| formula | space group | expt. | theory | atomic volume [Å3/atom] |
|---|---|---|---|---|
| trigonal Ta₂CN | P3m1 | - | PET-OMAD-S (machine-learned potential) | 13 |
| D023 HfAl3 | I4/mmm | - | MACE-MPA-0 (machine-learned potential) | 17 |
| rhombohedral SiGe₅N₈ | R3̄m | - | DFT-PBEsol | 10 |
| tetragonal AgAu | P4/mmm | - | DFT-PBEsol | 17 |
| hexagonal HfCoGa | P6̄2m | - | PET-OMat-S (machine-learned potential) | 15 |
| orthorhombic SnGeO₄ | Pmn2₁ | - | DFT-PBEsol | 11 |
| Ni2AlBi | Pmn21 | - | PET-OMat-S (machine-learned potential) | 16 |
| monoclinic SnPt₃S₃Se₃Te₂ | Pm | - | DFT-PBEsol | 23 |
| tetragonal SrCa₃Hg₂Sn₂ | P4̄m2 | - | BLYP | 31 |
| monoclinic NbW₃S₃Se₄Te | Cm | - | DFT (LDA) | 20 |
| cubic KNaZn₂F₆ | Fm3̄m | - | DFT-PBE | 14 |
| tetragonal CuO | P4₂/mmc | CuO (C2/c): volume 10.13 Å³/atom (diffraction) | WC | 11 |
| monoclinic Pb₆C₄SnGe | C2 | - | PET-OMat-S (machine-learned potential) | 24 |
| orthorhombic VCoSi | Pnma | volume 12.23 Å³/atom (293 K, diffraction) | PET-MAD-S 1.6 (machine-learned potential) | 12 |
| Sn2GeSi | R3m | - | PET-OMat-S (machine-learned potential) | 29 |
| In3Al2PAs4 | Cm | - | DFT-PBE | 26 |